formula; symmetry; system; method; remark; result; measured
Y5As; R-3m; -; SevenNet-l3i5 (machine-learned potential); -; "polycrystalline shear modulus in the Voigt-Reuss-Hill approximation 17.06 GPa; aggregate Young's modulus Y (VRH) 45.52 GPa; elastic tensor component C11 64.46 GPa; elastic tensor component C12 35.64 GPa; elastic tensor component C13 34.55 GPa; elastic tensor component C33 74.62 GPa"; -
Al3Se2S; P3m1; -; LDA; -; hole effective mass (harmonic mean over directions) 0.432 mₑ; -
Cu2CoSn; F-43m; on the lattice of Au2CoSn; HISS; -; "D(E) averaged from about 0.2 eV below to about 0.2 eV above EF 0.201 states/eV per atom; spin polarization near the Fermi level -3.74 %; highest spin moment of any atom 2.031 Bohr magnetons"; -
W3Mo2Ru3; Pm; P = 15 GPa; PBEsol; -; D(E) averaged from about 0.2 eV below to about 0.2 eV above EF 0.948 states/eV per atom; -
C11H17NO3; P1; -; HSE06+D3(BJ); -; calculated lowest direct band-gap energy E_dir 5.651 eV; -
Rb2TeAt6; I4/m; -; OFR2; doubtful; hole effective mass (harmonic mean over directions) 0.819 mₑ; -
Pu2O2Te; P-3m1; -; HSE06; doubtful; calculated band gap 0.00 eV; Pu2O2Te (I4/mmm): band gap = 0.65 eV (resistivity against temperature)
Ba4Sb2S; I4/mmm; -; LDA; -; formation enthalpy -1.28 eV per atom; -
Zr2WGe6; C222; -; LDA; -; volume 16.3 Å³ per atom; -
Ni3Se4 (trinickel tetraselenide); Fd-3m; biaxially strained by +1.5% in the (001) plane, cell otherwise fixed; PBEsol; -; calculated band gap 0.00 eV; unstrained Ni3Se4 (C2/m): band gap = 0 eV (metallic, no gap)
CoPd3; R-3m; P = 10 GPa; r2SCAN; -; volume 13.4 Å³ per atom; -
scheelite-type LuVO4; I41/a; +2.25% shear strain between [001] and [100]; PBEsol; doubtful: the differences between the cells may be largely numerical noise or rounding; electron effective mass m* 2.07 mₑ; -
Co3Ni7; C2/m; -; PBEsol; -; calculated band gap 0.00 eV; -
Co2AuSn; P4/mmm; -1% biaxial strain in the (100) plane; LDA; -; calculated band gap 0.00 eV; -
Ag2CuInS4; Ama2; -; PET-OMat-S (machine-learned potential); -; K0 60 GPa; -
Hf4TiS5Se5; P3m1; +1% biaxial strain in the (0001) plane; r2SCANh; -; calculated lowest direct band-gap energy E_dir 0.854 eV; -
CoNi5; P2/m; +1% biaxial strain in the (100) plane; SOGGA11; -; "D(E) averaged from about 0.2 eV below to about 0.2 eV above EF 1.672 states/eV per atom; spin polarization near the Fermi level -77.95 %; highest spin moment of any atom 1.770 Bohr magnetons; E(ε) − E(0) 0.830 meV per atom; average in-plane normal stress (+ tensile, − compressive) 3.005 GPa"; -
Zr8C4S; P-4m2; -; PBEsol; -; volume 16.5 Å³ per atom; -
ScPtNiCu; Pmmm; -; rMS-RPBEl; -; formation enthalpy -0.63 eV per atom; -
Mg2AgF5; Cmcm; -; HSE06; -; volume 12.7 Å³ per atom; -
Nb4O5; P42/nmc; +2.4% (100) biaxial strain; PBEsol; -; volume 11.9 Å³ per atom; unstrained Nb4O5 (P42/nmc): volume = 11.83 Å³/atom (diffraction)
BaSrSbCl; R3m; -; SevenNet-0 (machine-learned potential); -; volume 38.5 Å³ per atom; -
PtIn2GeO6; R3; +1.2% uniaxial deformation along [0001]; PBEsol; -; "E(ε) − E(0) 0.462 meV per atom; uniaxial stress σ (positive in tension) 1.185 GPa"; -
Ni2CuSn; P4/mmm; -; PBEsol; -; K0 171 GPa; -